DFT results

ordered GaTe0.5Se0.5 (P-6m2), P-6m2 ordering, 33% unlike pairs by HSE06+D3 → volume 27.9 Å³/atom
RuCo4Ni5 (P3m1) by HISS → theoretical band gap 0.00 eV
Ni2RhAl3 (P3m1) by r2SCAN → density 6.377 g/cm³, mean distance to the nearest neighbour 2.459 Å, lattice constant a 2.740 Å, lattice constant c 12.06 Å, mean distance from the Rh site to its 12 nearest neighbours 2.664 Å
SrIr2O6 (P-31m) by r2SCAN → energy of formation -1.39 eV/atom
Pb2HgS3 (I4/mmm) by AM05 → density of states within about 0.2 eV of the Fermi level 0.113 states/eV per atom
Cs2PbF2Br4 (I4/mmm) by HSE06 (remark: doubtful) → hole mass (harmonic mean over directions) 1.157 m_e
Cd3Bi2S2Cl8 (C2/m) by r2SCAN+D4 → mean electron mass 0.80 m_e
UNi4Al (F-43m) by BEEF-vdW → density of states within about 0.2 eV of the Fermi level 1.681 states/eV per atom
Sr3Ir (P6322) by PBEsol → volume 38.6 Å³/atom
Mg3HgZn3S7 (R3m) by HSE06 → volume 21.9 Å³/atom
ReRu3 (P6_3/mmc) by PBEsol → energy of formation -0.09 eV/atom
In6Al3GaP10 (Pm), -3% biaxial strain in the (100) plane by HSE06 → longest distance from Ga to its first shell of neighbours 2.451 Å, strain normal to the (100) plane 1.882 %
ScYSe3 (P2_1/m) by HSE06 → bulk modulus 36 GPa
Au2CuAlTe4 (Aem2), at 1 GPa by PET-OMat-S (machine-learned potential) → volume 28.8 Å³/atom
RhNiZnGa (F-43m), +3.6% isotropic strain within the (110) plane by LDA → theoretical band gap 0.00 eV
B19 TiPd (Pmma), uniaxial [100] strain of -1.2% by HSE06 → theoretical band gap 0.00 eV
Ba2Ru3O8 (C2/m), -2.4% isotropic strain within the (001) plane by r2SCAN → longest distance from O to its first shell of neighbours 2.102 Å, strain normal to the (001) plane 2.767 %
Li6UO6 (R-3m) by r2SCAN+D4 → volume 11.3 Å³/atom; vs lab value: volume = 11.35 Å³/atom (diffraction)
Mn6CN2 (P-31m) by PBEsol → volume 9.3 Å³/atom
In6GaAs2Sb5 (R3m) by OFR2 (remark: doubtful: it includes the strain energy of another functional's geometry) → energy of formation -0.18 eV/atom
Sn2HfF8 (C2/m), -1.5% isotropic strain within the (001) plane by rev-vdW-DF2 → longest distance from Hf to its first shell of neighbours 2.008 Å, strain normal to the (001) plane 2.331 %
ordered Ni3Si0.5Ge0.5 (R-3m), uniaxial [0001] strain of +1.5% by r2SCAN → lattice constant a 4.933 Å, lattice constant c 24.61 Å, density 8.699 g/cm³, mean distance to the nearest neighbour 2.452 Å, shortest distance from Ni to its first shell of neighbours 2.447 Å, longest distance from Ni to its first shell of neighbours 2.541 Å
C14H22CuN4 (P-1) by r2SCAN+D3(BJ) → net moment 0.02 μB/atom
Ru4Co5 (I4/mmm) by LDA → density of states within about 0.2 eV of the Fermi level 1.423 states/eV per atom, spin polarisation near the Fermi level -8.10 %, largest spin moment on one atom 0.427 μB
NbSnPtS6 (R3) by optB88-vdW → volume 21.8 Å³/atom
CsNa2SbSe4 (I-42m), uniaxial [100] strain of -0.8% by rSCAN → theoretical smallest direct gap 2.052 eV
Fe3B (I-42m), -3% isotropic strain within the (001) plane by PET-OMat-S (machine-learned potential) → volume 9.2 Å³/atom
Cu7Pb (I4/mmm) by HISS (remark: doubtful: it relaxed to a cell whose proportions differ from the given one's by over 8%) → density of states within about 0.2 eV of the Fermi level 0.214 states/eV per atom, shear modulus (Hill average) 18.71 GPa, Young's modulus (Hill average) 53.00 GPa, elastic constant C11 143.7 GPa, elastic constant C12 69.48 GPa, elastic constant C13 105.0 GPa
Sc3C2 (R-3m), under 15 GPa by r2SCAN → volume 14.5 Å³/atom
La4In5Te13 (Pbam) by PBEsol → bulk modulus 48 GPa
Cu2Ga4AsPSe4 (C222) by r2SCAN → volume 21.7 Å³/atom
As2O3 (R3m), -3% uniaxial strain along [1-100] by SCAN+rVV10 → mean electron mass 1.18 m_e